rhombohedral Ga4C3 [R-3m], non-spin-polarized; r2SCAN meta-GGA; formation energy 0.46 eV/atom
orthorhombic La3Ni2Sn3 [Cmcm]; r2SCAN+rVV10; formation energy -0.72 eV/atom
orthorhombic Sc3BO6 [Pnma]; r2SCAN meta-GGA; formation energy -3.54 eV/atom
pyrochlore Bi2Pt2O7; HSE06 hybrid DFT; formation energy -0.81 eV/atom
Al2IrO6 [P321]; r2SCAN+rVV10; formation energy -2.14 eV/atom
cubic CoAl2O4 [Fd-3m]; r2SCAN+U; formation energy -2.83 eV/atom [expt.: formation enthalpy = -1947 kJ/mol (298 K)]
tetragonal Cu8Zn15BeAl8S32 [I-4]; B3LYP; formation energy -1.07 eV/atom
sillenite Bi12GaO20; r2SCAN meta-GGA; formation energy -1.31 eV/atom
trigonal Ir2In3 [P-3m1]; r2SCAN meta-GGA; formation energy -0.23 eV/atom
tetragonal Mo2N, non-spin-polarized; r2SCAN meta-GGA; formation energy -0.32 eV/atom [expt.: Mo2N (I41/amd): formation enthalpy = -69.61 kJ/mol (powder, 298 K, combustion calorimetry)]
monoclinic YbCoB5O10 [P2_1/c]; r2SCAN+U; formation energy -2.69 eV/atom
tetragonal Nd5CuTe4 [I4/m]; r2SCAN+rVV10; formation energy -1.38 eV/atom
tetragonal Sc2AgAl [P4/mmm]; r2SCAN meta-GGA; formation energy -0.37 eV/atom
tetragonal Cd5Al2Te8 [I-4m2]; r2SCAN+rVV10; formation energy -0.52 eV/atom
orthorhombic Zn2TaN3 [Cmc2_1]; r2SCANh; formation energy -0.71 eV/atom
Cu23Ag17 [P1]; r2SCAN meta-GGA; formation energy 0.12 eV/atom
hexagonal Ba2CuZn [P6_3/mmc]; r2SCAN+rVV10; formation energy -0.10 eV/atom
rhombohedral RbMn4Se8 [R-3m]; r2SCAN meta-GGA; formation energy -0.81 eV/atom
rhombohedral Sr3Sc(BO3)3 [R-3]; r2SCAN meta-GGA; formation energy -3.18 eV/atom
scheelite-type CaMoO4 [I4_1/a]; r2SCAN+rVV10; formation energy -2.79 eV/atom [expt.: formation enthalpy = -369.5 kcal/mol (298 K)]
rhombohedral CoSnF6 [R-3]; r2SCAN+U; formation energy -2.61 eV/atom
tetragonal Hg2AuAlSe4 [I-42m]; r2SCAN+rVV10; formation energy -0.38 eV/atom
cubic V6NiSi [Pm-3]; r2SCAN meta-GGA; formation energy -0.31 eV/atom
tetragonal TiGeO4 [P-42_1m]; r2SCAN meta-GGA; formation energy -2.52 eV/atom
Sr2Ta2O7 [Fd-3m]; r2SCAN meta-GGA; formation energy -3.27 eV/atom
orthorhombic CsCuZrS3 [Cmcm]; r2SCAN+rVV10; formation energy -1.52 eV/atom
trigonal Rb2Tl2V2O7 [P-3m1]; r2SCAN+U; formation energy -2.01 eV/atom
hexagonal KTl [P6_3/mmc]; optB86b-vdW; formation energy -0.10 eV/atom [expt.: KTl (Cmce): formation enthalpy = -13.5 kcal/mol, or -0.293 eV/atom (298 K)]
monoclinic Hf2TiO6 [P2_1/c]; r2SCAN meta-GGA; formation energy -3.62 eV/atom
triclinic Au(SO3)Cl [P-1]; r2SCAN+rVV10; formation energy -0.71 eV/atom
monoclinic CuNiV4O12 [C2]; HSE06 hybrid DFT; formation energy -2.12 eV/atom
monoclinic ScHf5N4 [C2/m]; r2SCAN+rVV10; formation energy -1.65 eV/atom